Computed values

RbBaPt4 (space group No. 65) | r²SCAN | ΔEf -0.52 eV atom⁻¹
CeCoAs (space group F-43m) | GGA-PBE | ρ 7.81 g/cm^3 | energy relative to competing phases 173 meV/atom | E_coh 4.90 eV atom⁻¹
EuLu2O4 (space group Pnma) | r²SCAN | ρ 9.76 g/cm^3 | energy relative to competing phases -1 meV/atom | E_coh 6.80 eV atom⁻¹
KNa2Sb (space group No. 225) | PBEsol's bands and phonons, by Fröhlich's formula | Fröhlich polaron coupling constant (electron or hole, whichever is larger) 1.2
1T-TaSe2 (space group No. 164) | GGA-PBE | atomic volume 24.4 A^3/atom [observed: TaSe2 (P63/mmc): volume = 21.67 Å³/atom (diffraction)]
LiPbLuF6 (space group P-6) | HSE06 | calculated Eg 5.58 eV
CaLuCuS3 (space group Cmcm) | HSEsol | ΔEf -1.86 eV atom⁻¹
V4Cr2C3H3 (space group C2/m) | r²SCAN | calculated Eg 0.00 eV
CuBS2 (space group C222) | r²SCAN | atomic volume 14.1 A^3/atom
InS (space group No. 140) | HSE06 | calculated Eg 0.56 eV [observed: InS (β, orthorhombic, Pnnm): band gap = 2.07 eV (indirect)]
Li2SnTeO6 (space group No. 34) | DD-r²SCANH with spin-orbit coupling | smallest vertical gap relative to the band gap Eg, both from DD-r2SCANH 0.00 eV
BiSeI (space group Pnma) | r²SCAN | ε∞ (r2SCAN) 9.64